Calculated properties

O3Se (Pnma); GGA-PBE; density: 5.041 g/cm³; mean distance to the nearest neighbour: 1.841 Å; lattice constant a: 4.955 Å; lattice constant b: 6.975 Å; lattice constant c: 4.840 Å; mean distance from Se to its 6 nearest neighbours: 1.851 Å; vs measured: O3Se (P-421c): density 3.44 g/cm³
Ta2NbP3 (P-62m), (10-10) surface, 4.9 Å film; r2SCAN meta-GGA; surface energy: 2.47 J/m2
(101)-oriented Pb2Rh surface (I4/mcm), 4.4 Å thick film; GGA-PBEsol; work function: 4.19 eV
Al2Ga4NP5 (C2), point defect Al_{i} (q = 0), 36-atom host supercell; GGA-PBEsol; computed widest gap near the Fermi level: 0.505 eV; computed gap between filled and empty levels: 0.000 eV
InGa2N3 (P3m1), Pb substituting for In (site 1 of 2), 1 in 6; DFT-LDA (remark: doubtful); net spin moment of the cell: 0.123 μB; largest spin moment on one atom: 0.019 μB
CoNiSi2 (Pmm2); GGA-PBE; computed band gap: 0.00 eV
Nb2CoCuSn2 (P3m1), (11-20) surface, 4.3 Å film; GGA-PBEsol; work function: 4.40 eV
Ge4S2SeTe, neutral Ge vacancy (next to 2 S and 1 Te) in a sheet, 32-atom cell; r²SCAN+rVV10; work function: 4.77 eV
Ru, film, in (10-10) orientation,, thickness of about 9 Å, with substitution of the outermost Ru by Ni; DFT-LDA; net moment: 0.00 μB/atom
InS (C2/m), isolated sheet, 3-layer; GLLB-SC; computed band gap: 2.97 eV; vs measured: bulk InS (Pnnm): band gap 1.9 eV (single crystal, 300 K, optical measurements)
AlSi2Y2 (Immm); r2SCAN meta-GGA; density of states within about 0.2 eV of the Fermi level: 0.442 states/eV per atom
WMoSe4 (Pmmn); optB88-vdW (remark: doubtful); mean electron mass: 0.72 m_e